DFT results

crystal  space group  case  method  volume [Å³ per atom]  experimental value
AsMnPt  F-43m  spins antiparallel between neighbouring (001) planes  DFT-PBEsol  17.4  -
hcp Cu  -  (0001) in-plane biaxial strain of -0.8%  DFT-PBEsol  11.2  unstrained Cu (Fm-3m): volume 11.81 Å³/atom (diffraction)
In6Se7  P21/m  -  DFT-r2SCAN  26.4  In6Se7 (P21): volume 25.55 Å³/atom (diffraction)
Mn<sub>2</sub>Sb<sub>2</sub>Sc  P-3m1  (0001) in-plane biaxial strain of +2.4%  MACE-MPA-0 (machine-learned potential)  22.3  -
rhombohedral Sb<sub>2</sub>Se<sub>3</sub>  R-3m  -  PBE+D3  27.1  Sb2Se3 (Pnma): volume 26.92 Å³/atom (diffraction)
ordered Mg<sub>0.25</sub>Zn<sub>0.75</sub>O  P3m1  (0001) in-plane biaxial strain of -1.2%  SevenNet-0 (machine-learned potential)  12.2  -
La2PtAlSn2  Imm2  +0.8% biaxial strain in the (001) plane  DFT-PBE  27.2  -
FeSi-type RuSi  P213  -0.75% biaxial strain in the (001) plane  MACE-MPA-0 (machine-learned potential)  13.1  -